DFT results

NiSeO (P213) | r2SCAN meta-GGA | cell volume per atom 12.8 A^3/atom
Fe2CdSi (P4/mmm) | MACE-MPA-0 (machine-learned potential) | cell volume per atom 13.8 A^3/atom
monoclinic GaTe | rev-vdW-DF2 | cell volume per atom 30.4 A^3/atom; vs expt.: volume = 29.94 Å³/atom (diffraction)
C34H20F4O2 (P-1), under 4.5 GPa | HSE06+D3(BJ) | cell volume per atom 8.2 A^3/atom; vs expt.: C34H20F4O2 (P-1) at ambient pressure: volume = 10.09 Å³/atom (93 K, diffraction)
Mo3Co3Ag (R3m), at 8 GPa | DFT (PBEsol) | cell volume per atom 13.0 A^3/atom
ThSnSe3 (P21/m) | DFT (PBEsol) | cell volume per atom 27.2 A^3/atom
YAl3O6 (R-3) | LAK | cell volume per atom 10.6 A^3/atom
COSe (R3m), +4.5% (10-10) biaxial strain | HSE06+D3 | cell volume per atom 27.4 A^3/atom
Co2PdSi2 (P3m1) | PET-OMat-S (machine-learned potential) | cell volume per atom 13.7 A^3/atom
PdTe (Fm-3m) | r²SCAN-L | cell volume per atom 21.9 A^3/atom; vs expt.: PdTe (P63/mmc): volume = 21.17 Å³/atom (diffraction)
Ba6HfZr3O14 (Amm2) | DFT (PBEsol) | cell volume per atom 15.7 A^3/atom
Y2Zr2Rh3 (R-3m), -1% (0001) biaxial strain | DFT (PBEsol) | cell volume per atom 20.6 A^3/atom
NbW6Mo (P4/mmm) | SevenNet-l3i5 (machine-learned potential) | cell volume per atom 16.4 A^3/atom
CuInSe2 (C2/m), P2/m order with 50% unlike pairs | DFT (PBEsol) | cell volume per atom 19.6 A^3/atom; vs expt.: CuInSe2 (I-42d): volume = 24.24 Å³/atom (diffraction)
TiNb6In (Amm2), under 3 GPa | DFT (PBEsol) | cell volume per atom 17.4 A^3/atom
ordered Sr0.25Ca0.75Po (Pm-3m), +1.5% (110) biaxial strain | DFT (PBEsol) | cell volume per atom 35.6 A^3/atom
A15 Mo3Ge (Pm-3n), at 3 GPa | DFT-LDA | cell volume per atom 14.4 A^3/atom
Hf6CoGa2 (P-62m), under 8 GPa | DFT-LDA | cell volume per atom 17.2 A^3/atom
ZrSi (Cmmm) | DFT-LDA | cell volume per atom 17.1 A^3/atom; vs expt.: ZrSi (Cmcm): volume = 17.49 Å³/atom (diffraction)
NaLi2Rh3S6 (R-3), -0.8% uniaxial strain along [0001] | r2SCAN meta-GGA | cell volume per atom 16.5 A^3/atom
PbGe8Si3 (P3m1) | GFN1-xTB (tight binding) | cell volume per atom 25.1 A^3/atom
Ag8In3Sn (R3m), +1% uniaxial strain along [0001] | HSE12 | cell volume per atom 20.5 A^3/atom
HgIn4As4Se (R3m) | r2SCAN meta-GGA | cell volume per atom 28.7 A^3/atom
ZrMoSi2C4 (P3m1), P3m1 atomic arrangement with 40% mixed pairs | r²SCAN+D3(BJ)-ATM | cell volume per atom 12.4 A^3/atom